Calculations on ordered In0.5Ga0.25Al0.25Sb (I-42m) with optB86b-vdW yield a mean atomic volume of 32 Å³/atom.
With PBEsol, we obtain for Pb5SnC2Ge4 (C2) a mean atomic volume of 26 Å³/atom.
Calculations on IrSi (P213) with PBEsol yield a mean atomic volume of 13 Å³/atom. In experiments on IrSi (Pnma), the volume is 13.99 Å³/atom (diffraction).
With PBEsol, we obtain for ordered Sn0.5Si0.3Ge0.2 (R3m) a mean atomic volume of 28 Å³/atom.